First-principles data

## TaPd2 (001) surface (I4/mmm, no. 139), 4.2 Å thick film
HSE06 results
work function φ: 4.97 eV

## Hg3Zn2Te5 (Cm), neutral Zn vacancy (site 1 of 2), 30-atom cell
PBEsol results
calculated E_gap (HOMO-LUMO): 0.000 eV

## CaPS3, Ge substituting for P in a sheet, 1 in 6
r2SCAN results
remark: doubtful: the cell's symmetry or starting geometry may have kept it from a lower structure
maximum local spin moment: 0.111 Bohr magnetons

## In6Ga2Bi (010) surface (C2/m, no. 12), 4.7 Å thick film
HSE06 results
work function φ: 3.84 eV

## Li2BF5 (I4_1/amd, no. 141), neutral Va_F (4-fold site), 32-atom supercell
r2SCAN-L results
net μ_spin per cell: 1 Bohr magnetons
maximum local spin moment: 0.014 Bohr magnetons

## SrPtAuIn (R3m, no. 160), neutral Va_Pt, 32-atom supercell
r2SCAN results
mean radial shift ⟨Δr⟩ of the defect's first neighbours (negative if inward): -0.004 angstrom
greatest distance moved by any host atom: 0.109 angstrom

## UCu2Si2 (I4/mmm, no. 139)
MACE-MPA-0 (machine-learned potential) results
mean atomic volume: 15.8 Å³/atom
observed: volume = 15.75 Å³/atom (diffraction)

## VPd2Zn (P4/mmm, no. 123), neutral Va_Zn, supercell size: 32 atoms, reference: pure elements
PBEsol results
E_f: 1.67 eV

## LiGaO2 (110) surface (I-42d, no. 122), 7.9 Å thick film
HISS results
remark: doubtful: it includes the strain energy of another functional's geometry
γ_surf: 1.44 J m⁻²

## TiGe2 (P2_1/m, no. 11)
PBEsol results
bulk elastic modulus: 119 GPa

## MgHgZnTe3 (Cm, no. 8)
PBEsol+D3 results
directionally averaged hole effective mass (harmonic mean): 0.164 m₀

## YScO3 (Pnma), Re substituting for Sc, 1 in 8
HSE06 results
lattice parameter a: 5.724 angstrom
b: 7.854 angstrom
unit-cell parameter c: 5.397 angstrom
average distance from the impurity site to the 6 nearest atoms: 2.087 angstrom
ΔV_atom/V_atom: -0.532 %

## NaP, (001)-oriented slab, approximately 10 Å thick, with Li on the outermost Na sites
PBEsol results
mean nearest-neighbour distance: 2.512 angstrom
thickness excluding van der Waals radii: 8.057 angstrom
substituent–host NN distance in the slab: 2.443 angstrom

## Sc4ZrPd5 (P4/mmm), (110) surface, 9.1 Å film
rev-vdW-DF2 results
remark: doubtful: it includes the strain energy of another functional's geometry
γ_surf: 1.40 J m⁻²

## Ti3In, (001)-oriented slab, t_film ≈ 10 Å, surface ∥ parent {10-10}_hex, Al replacing the outermost In
HSE06 results
calculated band-gap energy: 0.00 eV

## ordered Sc0.2In0.6Ga0.2N (R3m, no. 160), neutral Va_N (next to 1 Ga and 3 In), supercell size: 30 atoms, reference: pure elements
PET-OMat-S (machine-learned potential) results
E_f: 1.18 eV